When the (11-20) trigonal LiBSe2 surface (P3m1) (d_slab = 3.5 Å) is calculated with HSE06@PBE, the calculated min. direct gap is 3.546 eV.
When the (10-10) wurtzite BP surface (d_slab = 8.3 Å) is calculated with HSE06@PBE, the calculated min. direct gap is 2.558 eV. Measurements on BP (F-43m) find a smallest direct gap of 4.25 eV (film, photo- and electroreflectance).
When tetragonal SnPb4S3Te2 (I4mm) is calculated with r²SCAN (remark: doubtful: the gap is so narrow that the bands may be crossed or inverted), the calculated min. direct gap is 0.163 eV.
When the (010) surface of In2GaAlP4 (Cm) (10.0 Å film) is calculated with HSE06@PBE, the calculated min. direct gap is 2.378 eV.
We ran GGA-PBE on HfO2 (Pca21) and found that its calculated min. direct gap is 4.585 eV. As measured, HfO2 (phase not stated) has a smallest direct gap of 5.9 eV.
When rhombohedral NbNaO3 (R3c) is calculated with HSE06@PBE, the calculated min. direct gap is 4.569 eV. As measured, NbNaO3 (Pbcm) has a smallest direct gap of 4.45 eV (295 K, spectroscopic ellipsometry).
When the (110) tetragonal GaInN2 surface (I-42d) (d_slab = 6.8 Å) is calculated with r²SCAN, the calculated min. direct gap is 1.251 eV. Experiment gives In0.5Ga0.5N (alloy, wurtzite, P63mc) a band gap of 1.75 eV (film, 295 K, optical absorption).
When the (100) monoclinic CdMg5O6 surface (C2/m) (d_slab = 4.6 Å) is calculated with GGA-PBE (remark: doubtful: the gap is so narrow that the bands may be crossed or inverted), the calculated min. direct gap is 0.016 eV.
We ran HSE06@PBE on the (11-20) hexagonal LiCsS surface (P6_3/mmc) (d_slab = 4.3 Å) and found that its calculated min. direct gap is 2.936 eV.
When a 2D form of triclinic Sn3Se4S2 (P-1) (1-layer-thick film) is calculated with HSE06@PBE, the calculated min. direct gap is 2.076 eV.
When the (100) orthorhombic ZnGeN2 surface (Pna2_1) (d_slab = 13.6 Å) is calculated with LDA, the calculated min. direct gap is 1.132 eV. As measured, bulk ZnGeN2 (Pna21) has a band gap of 3.2 eV.
We ran HSE06@PBE on a sheet of InGaSSe (P3m1) (4 layers) and found that its calculated min. direct gap is 1.494 eV.
We ran r2SCAN+D3(BJ) on a sheet of In2AlGaSe2Te2 (Pm) (1 layer) and found that its calculated min. direct gap is 1.601 eV.
We ran HSE on a 2D form of trigonal GaInS2 (P3m1) (2 ML) and found that its calculated min. direct gap is 2.424 eV.
We ran PBE+D3(BJ) on trigonal LuF3 (P-3m1) and found that its calculated min. direct gap is 7.087 eV.
When rhombohedral B2NP (R3m) is calculated with revPBE, the calculated min. direct gap is 1.464 eV.
When a (10-10)-oriented film of AlAs (approximately 14 Å thick, with Sb on the outermost As sites) is calculated with GGA-PBEsol, the calculated min. direct gap is 0.746 eV.
When the (010) monoclinic Al2In3As4Sb surface (Cm) (d_slab = 8.5 Å) is calculated with HSE06+D3(BJ), the calculated min. direct gap is 1.876 eV.
We ran r²SCAN on RuIn3 (P42/mnm) and found that its calculated min. direct gap is 0.775 eV.
We ran PBE0@PBE on the (110) zinc-blende ZnO surface (d_slab = 9.7 Å) and found that its calculated min. direct gap is 3.521 eV. Measurements on bulk ZnO (zinc blende, F-43m) find a band gap of 3.27 eV.
We ran GGA-PBE on the (100) surface of Sb2POCl (P4/nmm) (3.9 Å film) and found that its calculated min. direct gap is 0.774 eV.
When the (100) surface of stishovite (SiO2) (P42/mnm) (12.6 Å film) is calculated with LAK, the calculated min. direct gap is 5.620 eV. In experiments on bulk SiO2 (P42/mnm), the optical gap is 8.75 eV (single crystal, 290 K, optical absorption threshold).
When the (010) monoclinic SnGeTe2 surface (Cm) (d_slab = 12.9 Å) is calculated with revPBE, the calculated min. direct gap is 0.893 eV.
When the (11-20) surface of ferroelectric LiTaO3 (R3c) (7.7 Å film) is calculated with PBE0@PBE, the calculated min. direct gap is 5.645 eV. In the lab, bulk LiTaO3 (R3c) shows a smallest direct gap of 4.9 eV (298 K).